DFT results

pyrochlore Hf2Lu2O7 [Fd-3m] was studied in r2SCANh, where its average volume per atom equals 13 Å3/atom.
Within r2SCAN+rVV10, CsCdP [P63/mmc] is found to have a magnetic moment of 0.0 μB/atom.
CoCuF7K [Imma] was studied in r2SCAN+U, where its mass per unit volume equals 3.53 g/cm3 and its E_hull (compound itself excluded from the hull) equals 12 meV atom⁻¹.
Within HSE, BeF8Li6 [Fm-3m] is found to have a magnetic moment of 0.0 μB/atom.
ClI5PtTl2 [Pc] was studied in r2SCAN+rVV10, where its mass per unit volume equals 6.84 g/cm3, its E_hull (compound itself excluded from the hull) equals 9 meV atom⁻¹ and its cohesive energy equals 2.70 eV atom⁻¹.
Within GGA-PBE, Pt4Si4Zr3 [Immm] is found to have an E_form of -1.0 eV atom⁻¹.
Within r2SCAN+U, GeMn2O6Ru [R3] is found to have an E_form of -1.7 eV atom⁻¹.
Sr2Ca2Mg7N8 [P3m1] was studied in r²SCAN, where its average volume per atom equals 14 Å3/atom.
SmAgAs2 [Pnma] was studied in GGA-PBEsol, where its energy to promote an f electron to empty band states (Hubbard-I limit) equals 6.0 eV.
F6LiMnV [P-31c] was studied in GGA-PBE, where its E_form equals -2.7 eV atom⁻¹.
AlFe [P6/mmm] was studied in r²SCAN, where its calculated band-gap energy equals 0.0 eV. Experiment gives AlFe (Pm-3m) a band gap of 0 eV (metallic, no gap).
Within HSE, CaBe(OH)4 [I222] is found to have an average volume per atom of 8 Å3/atom.